First-principles data

Q: What does PET-OMAD-S (machine-learned potential) give for cubic PdRhIn$_2$ [No. 225]?
A: The cell volume per atom is 16.6 Å^3/atom.

Task: estimate the DFT-HSE06 result for tetragonal YZr$_2$NbO$_8$ [No. 82].
Answer: formation energy from the elements -3.40 eV/atom

Q: What does WC give for Zr2Sb2S [I4/mmm]?
A: The N(E) within ~0.2 eV of E$_F$ is 0.293 states/eV per atom.

Task: estimate the r2SCAN+D3(BJ)-ATM result for trigonal SiS$_2$ [No. 154] (pressurized to 3 GPa).
Answer: ε(0) 8.6

Q: What does DFT (LDA) give for Mg4Cu2SnGe [P-6m2] (remark: doubtful: it includes the strain energy of another functional's geometry)?
A: The formation energy from the elements is -0.05 eV/atom.

Q: What does DFT-r2SCAN give for hexagonal TiN [No. 194] (initialized in the wurtzite phase)?
A: The calculated density is 4.618 g/cm^3, the avg. NN distance r$_{NN}$ is 2.016 angstrom, the lattice parameter along the a axis is 3.492 angstrom, the length of lattice vector c is 4.214 angstrom and the minimum distance from Ti to any other atom is 2.016 angstrom.
In experiments on TiN (Fm-3m), the density is 5.43 g/cm³ (theoretical (fully dense) value).

Task: estimate the CAM-B3LYP result for tetragonal MnBeZn$_2$O$_4$ [No. 121] (uniaxially strained by -2.4% along [110]).
Answer: max. atomic spin moment m$_s$ 4.239 μ_B, E$_{strained}$ − E$_{unstrained}$ 3.295 meV per atom and applied uniaxial stress (σ > 0 for tension) -4.119 GPa

Task: estimate the DFT-r2SCAN result for Mo4CuAl3 [P3m1].
Answer: N(E) within ~0.2 eV of E$_F$ 0.716 states/eV per atom

Q: What does r2SCAN+D4 give for rhombohedral MgO [No. 160]?
A: The min. optical phonon freq. at Γ (imag. as negative) is 121.6 cm^-1, the ⟨ε$_∞$⟩ is 2.832, the direction-averaged n(0) is 1.683 and the refractive index difference n$_e$ − n$_o$ is 0.009.
In experiments on MgO (Fm-3m), the electronic permittivity is 3.01 and the refractive index is 1.736 (mean index).

Task: estimate the DFT-r2SCAN result for Sc2ZnGeN4 [I-4] (+2.4% biaxial strain in the (110) plane) (remark: without LO-TO splitting).
Answer: highest Γ-point phonon frequency 678 cm^-1

Task: estimate the MS2 result for trigonal RbNaAsH [No. 156] (same cell size and shape as CsNaAsH).
Answer: calculated E$_g$ 0.91 eV

Task: estimate the BEEF-vdW result for L10 CoPt [No. 123] (uniaxially strained by +2.4% along [110]).
Answer: cell volume per atom 13.8 Å^3/atom
When unstrained CoPt (P4/mmm) is measured, the volume is 13.34 Å³/atom (diffraction).

Task: estimate the GFN1-xTB (tight binding) result for orthorhombic B$_4$PAs$_2$Sb [No. 25] (+0.5% (100) biaxial strain).
Answer: calculated minimum direct band gap 1.105 eV

Task: estimate the DFT (LDA) result for tetragonal NiAu [No. 129] (pressurized to 6 GPa).
Answer: N(E) within ~0.2 eV of E$_F$ 1.127 states/eV per atom, ⟨v$_F$⟩ 2.217 10⁵ m/s, near-E$_F$ spin polarization -55.33 % and max. atomic spin moment m$_s$ 0.414 μ_B

Task: estimate the ωB97X result for 2H-SiGe.
Answer: calculated E$_g$ 5.20 eV
Experimentally, Si0.5Ge0.5 (alloy, amorphous) has an optical gap of 1.45 eV (film, hydrogenated a-Si,Ge:H, about 50 at.% Ge, glow discharge, Tauc plot).

Task: estimate the DFT-HSE06 result for orthorhombic AgAl$_5$ [No. 47] (remark: doubtful: the k-mesh, or the interpolation on it, may be too coarse).
Answer: N(E) within ~0.2 eV of E$_F$ 0.278 states/eV per atom